{"compound": "2H delafossite AlAgO2 (11-20) surface", "system": "d_slab = 5.8 Å", "method": "HSE06@PBE", "ionization energy [eV]": 6.3}
{"compound": "Nb2ScYO8", "space_group": "#3", "method": "PBEsol", "mean electronic relative permittivity": 5.326, "long-wavelength refractive index (mean over directions)": 2.308}
{"compound": "Ag2LiNaCl4", "space_group": "#25", "method": "PET-MAD-S 1.6 (machine-learned potential)", "volume [Å³/atom]": 21}
{"compound": "TiZrSi2", "space_group": "#31", "method": "PBEsol", "lattice constant a [Å]": 3.702, "lattice constant b [Å]": 6.696, "lattice constant c [Å]": 5.140, "density [g/cm³]": 5.090, "mean distance to the nearest neighbour [Å]": 2.526, "shortest distance between two atoms [Å]": 2.428}
{"compound": "CuCs2F6", "space_group": "#225", "system": "substitutional Rb on the Cs site (Rb_{Cs}), doped with 12.5% rubidium", "method": "LDA", "remark": "doubtful: the average over energy may be far from the value at the Fermi level itself, and can even change the other way", "density of states within about 0.4 eV of the Fermi level [states/eV per atom]": 0.490}
{"compound": "GaIn3Se3S", "space_group": "#156", "system": "substitutional C on the Ga site (C_{Ga}), on 1 of 4 sublattice sites", "method": "HSE06", "remark": "doubtful: the step to a band edge, which was taken from another method's bands, may not hold here", "computed gap between filled and empty levels [eV]": 0.000}
{"compound": "Re2Sn2AsS7", "space_group": "#156", "system": "near configuration", "method": "rev-vdW-DF2", "remark": "doubtful: it includes the strain energy of another functional's geometry", "interaction energy of the pair (negative for attraction) [eV]": 0.220}
{"compound": "Ge2BiSb3Te8", "space_group": "Pm", "system": "sheet, 1 layer", "method": "rev-vdW-DF2", "mean distance to the nearest neighbour [Å]": 2.975, "height between the outermost atoms [Å]": 11.21, "lattice constant a [Å]": 4.256, "lattice constant b [Å]": 7.373}
{"compound": "Sn2TiS5Se", "space_group": "#156", "system": "substitutional P on the S site (P_{S}) (site 2 of 5), on 1 of 20 sublattice sites", "method": "PBEsol", "remark": "doubtful: the moment doesn't fit the electron count, so bands are partly filled on this k-mesh", "net spin moment of the cell [μB]": 0.594, "largest spin moment on one atom [μB]": 0.115}
{"compound": "Zn3MgO4", "space_group": "#156", "system": "neutral Zn-site vacancy (V_{Zn}) (site 3 of 3), 32-atom host supercell", "method": "PBE+D4", "remark": "doubtful: the moment doesn't fit the electron count, so bands are partly filled on this k-mesh", "net spin moment of the cell [μB]": 1.74, "largest spin moment on one atom [μB]": 0.320}
{"compound": "CdSe", "system": "(110) thin film, approx. thickness 8 Å, S instead of the outermost Se", "method": "PBEsol", "electron affinity [eV]": 4.9}
{"compound": "NiO", "space_group": "#166", "system": "substitutional Cd on the Ni site (Cd_{Ni}), on 1 of 14 sublattice sites", "method": "rSCAN", "net spin moment of the cell [μB]": 2, "largest spin moment on one atom [μB]": 1.551}
{"compound": "Al3Ni (11-20) surface", "space_group": "#166", "system": "d_slab = 4.2 Å", "method": "SevenNet-0 (machine-learned potential)", "surface energy [J/m2]": 1.3}
{"compound": "Ge5SiN8", "space_group": "I-4", "system": "Sb substituting for Ge (site 1 of 2), 1 in 10", "method": "PBEsol", "substitution energy [eV]": 3.3}
{"compound": "NaI3O8", "space_group": "#81", "method": "AM05", "volume [Å³/atom]": 16}
{"compound": "Fe2ZnO4", "space_group": "#141", "method": "PBE", "largest spin moment on one atom [μB]": 3.785, "experiment": "Fe2ZnO4 (Fd-3m): ordered moment = 3 μB (single crystal, for Fe, 6 K, single-crystal neutron diffraction)"}